DFT results

ZnSnAsP (Cc)
functional: DFT-PBEsol
volume per atom: 24 Å^3/atom

(10-10)-oriented Ni2Ge surface (P63/mmc), d_slab = 6.9 Å
functional: DFT-PBEsol
E_surf: 1.9 J/m²

TiNbRu4Al2 (R-3m)
functional: DFT-PBE
remark: doubtful
electronic DOS in a window of about ±0.4 eV centered on the Fermi energy: 0.472 states/eV per atom

beta-Co, neutral Co vacancy, 27-site supercell
functional: DFT-r2SCAN
electronic DOS in a window of about ±0.4 eV centered on the Fermi energy: 0.718 states/eV per atom
electron spin polarization in an energy window around EF: -65.54 %
total magnetic moment per cell: 47.72 μB
largest local magnetic moment (spin contribution): 1.978 μB

W6RhPt (P4/mmm), Ga substitutional on Pt, 1/4 substitution
functional: DFT-PBEsol
lattice constant a: 3.947 Å
c-axis length: 7.849 Å
average distance from the impurity site to the 12 nearest atoms: 2.790 Å
volume change per atom: -0.113 %

(001)-oriented R-MnO2 surface, d_slab = 9.3 Å
functional: PW91
remark: not the ground state
E_vac − E_CBM: 6.0 eV
lab value: MnO2 (β, P42/mnm): electron affinity = 5.29 eV (pyrolytic, high vacuum after heat treatment)

SiO2 (P1), Bi substituting for Si (site 3 of 4), 12.5% Bi
functional: DFT-PBE
total magnetic moment per cell: 1 μB
largest local magnetic moment (spin contribution): 0.276 μB

NaLiSi4N6 (Cm)
functional: DFT-PBEsol
εs: 9

Pt2SSe2Te, Ga substitutional on Pt (next to 3 Se and 3 Te) in a sheet, 1/8 substitution
functional: DFT (LDA)
remark: doubtful: it includes the strain energy of another functional's geometry
energy of substitution: -0.3 eV

Ta2CP (P4/mmm)
functional: DFT (LDA)
electronic DOS in a window of about ±0.4 eV centered on the Fermi energy: 0.456 states/eV per atom
mixing energy relative to TaC and TaP in the Fm-3m structure: 358.2 meV/atom

(11-20)-oriented YAuGe surface (P63mc), d_slab = 6.7 Å
functional: DFT-r2SCAN
electronic DOS in a window of about ±0.2 eV centered on the Fermi energy: 0.503 states/eV per atom

RbAu4In6 (P-6m2)
functional: DFT-r2SCAN
lattice constant a: 8.229 Å
c-axis length: 4.436 Å
lab value: a = 8.079, c = 4.486 Å (293 K, X-ray diffraction)

MnP-type WP (Pnma), (100) surface, 14.2 Å film
functional: DFT-PBE
E_surf: 2.2 J/m²

Ta2Se5 (Pmmn)
functional: PBE+D3(BJ)
effective mass of electrons: 0.52 mₑ

TaWS4 (P-6m2)
functional: vdW-DF-C09
ΔEf: -1.2 eV atom⁻¹

KRbSeBr6 (I-4m2)
functional: DFT-PBE
crystal density: 3.627 g/cm^3
⟨dNN⟩: 2.871 Å
average distance d_avg from K to the 12 nearest atoms: 3.810 Å
average distance d_avg from Rb to the 12 nearest atoms: 3.810 Å